Computed values

Crystal, Symmetry, Method, Remark, Result, experiment
Pt5CuP, P4/mmm, r2SCAN meta-GGA, -, lattice constant a 3.872 Å; lattice constant c 6.939 Å; density 17.08 g/cm³; mean distance to the nearest neighbour 2.515 Å; shortest distance from Cu to its first shell of neighbours 2.738 Å; longest distance from Cu to its first shell of neighbours 2.789 Å, -
Sn3Ag2Au, "P63/mmc, No. 194", GGA-PBEsol, -, density of states within about 0.4 eV of the Fermi level 0.349 states/eV per atom, -
ZrWV2C4, C2/m, DFT-LDA, -, density of states within about 0.2 eV of the Fermi level 0.435 states/eV per atom, -
SnCdPb2S4, "R-3m, No. 166", r2SCAN meta-GGA, -, calculated smallest direct gap 0.624 eV, -
TeO2, "C2, No. 5", MGGAC, -, calculated band gap 3.47 eV, "TeO2 (P41212): band gap = 3.58 eV (powder, 295 K, diffuse reflectance)"
AgPt2La2, "Cmmm, No. 65", WC, -, volume 24.1 Å³ per atom, -
Lu2Br5, "P21/m, No. 11", OFR2, "doubtful: the average over energy may be far from the value at the Fermi level itself, and can even change the other way", density of states within about 0.4 eV of the Fermi level 0.366 states/eV per atom, -
HfIn2C, "P63/mmc, No. 194", PET-OMAD-S (machine-learned potential), doubtful: it relaxed to a cell whose proportions differ from the given one's by over 8%, volume 18.1 Å³ per atom, -